{"formula": "orthorhombic SbNO", "sg": "I2₁2₁2₁", "xc": "r2SCAN-L", "volume [Å³/atom]": 20}
{"formula": "triclinic Zr₆RuS", "sg": "P-1", "xc": "GGA-PBEsol", "elastic Debye temperature [K]": 313.6}
{"formula": "tetragonal BeCu₂HfTe₄", "sg": "I-4", "xc": "GGA-PBEsol", "formation energy [eV/atom]": -0.2}
{"formula": "Nb2Mo5", "sg": "C2/m", "xc": "GGA-PBEsol", "elastic Debye temperature [K]": 437.3}
{"formula": "Ag2ZnSnSe2Te2", "sg": "C2", "xc": "PET-OMat-S (machine-learned potential)", "formation energy [eV/atom]": -0.3}
{"formula": "orthorhombic NiGe₂ (nickel digermanide)", "sg": "Cmce", "case": "+2% biaxial strain in the (010) plane", "xc": "r²SCAN", "density of states within about 0.4 eV of the Fermi level [states/eV per atom]": 0.364, "mean in-plane stress, positive in tension [GPa]": 4.467}
{"formula": "FeRh4ZnCd2", "sg": "P4/mmm", "xc": "rVV10", "remark": "not the ground state", "volume [Å³/atom]": 16}
{"formula": "tetragonal Fe₃B₂", "sg": "P4/mbm", "case": "at 6 GPa", "xc": "GGA-PBEsol", "remark": "doubtful", "lattice constant c [Å]": 2.809}
{"formula": "tetragonal Sc₅MnPd₄", "sg": "P4/mmm", "case": "spins ferromagnetic", "xc": "r²SCAN", "remark": "doubtful", "largest spin moment on one atom [μB]": 3.881}
{"formula": "orthorhombic MgVO₃", "sg": "Cmcm", "case": "+0.8% biaxial strain in the (100) plane", "xc": "vdW-DF2", "magnetic moment [μB/atom]": 0.2}
{"formula": "triclinic SrCaAgMg", "sg": "P-1", "xc": "GGA-PBEsol", "formation energy [eV/atom]": -0.2}
{"formula": "tetragonal RbMgAuTe₂", "sg": "I-4m2", "xc": "HSE", "formation energy [eV/atom]": -0.9}
{"formula": "trigonal Ga₂Al₂PAs₃", "sg": "P3m1", "case": "-1% uniaxial strain along [0001]", "xc": "SCAN", "hole mass (harmonic mean over directions) [m_e]": 0.224, "energy relative to the unstrained cell [meV/atom]": 1.559, "uniaxial stress, positive in tension [GPa]": -1.612}
{"formula": "rhombohedral BaAl₂HfO₆", "sg": "R-3", "xc": "RPA@r2SCAN", "formation energy [eV/atom]": -3.4}
{"formula": "Ru2PtAl3", "sg": "P4/mmm", "xc": "rMGGAC", "density of states within about 0.2 eV of the Fermi level [states/eV per atom]": 0.382}
{"formula": "rhombohedral Au₃InSnBi", "sg": "R3", "xc": "GGA-PBEsol", "volume [Å³/atom]": 23}
{"formula": "SrTeSe2", "sg": "P4mm", "xc": "GGA-PBEsol", "remark": "doubtful: the k-mesh, or the interpolation on it, may be too coarse", "density of states within about 0.2 eV of the Fermi level [states/eV per atom]": 0.026}
{"formula": "C12H14Cl4N4O2Pt", "sg": "P-1", "case": "at 1.5 GPa", "xc": "r2SCAN+D3(BJ)", "lattice constant a [Å]": 6.765, "lattice constant b [Å]": 7.103, "lattice constant c [Å]": 8.118, "density [g/cm³]": 2.589, "mean distance to the nearest neighbour [Å]": 1.263, "shortest distance from N to its first shell of neighbours [Å]": 1.010, "expt.": "C12H14Cl4N4O2Pt (P-1): a = 6.889, b = 7.707, c = 8.203 Å (single crystal, 173 K, single-crystal X-ray diffraction, on the paper's own axes)"}
{"formula": "tetragonal Zn₃BeN₂O", "sg": "P4/mmm", "xc": "LAK", "volume [Å³/atom]": 10}
{"formula": "tetragonal FeCu₂Zn", "sg": "P4/mmm", "xc": "GGA-PBEsol", "remark": "doubtful", "formation energy [eV/atom]": 0.0}
{"formula": "KLiSn4Cl10", "sg": "I422", "case": "at 4.5 GPa", "xc": "HSE06@PBE", "theoretical band gap [eV]": 3.6}
{"formula": "trigonal Y₃Zn₂Ga", "sg": "P-3m1", "case": "+0.8% biaxial strain in the (0001) plane", "xc": "HSE", "density of states within about 0.2 eV of the Fermi level [states/eV per atom]": 0.597, "energy relative to the unstrained cell [meV/atom]": 1.524, "mean in-plane stress, positive in tension [GPa]": 1.218}
{"formula": "rhombohedral IrO₃ (iridium trioxide)", "sg": "R-3c", "case": "+1% biaxial strain in the (11-20) plane", "xc": "GGA-PBEsol", "volume [Å³/atom]": 11}
{"formula": "tetragonal Ca₄ZnO₅", "sg": "I4", "xc": "HSE06+BSE", "refractive index at 589 nm with excitons": 1.996}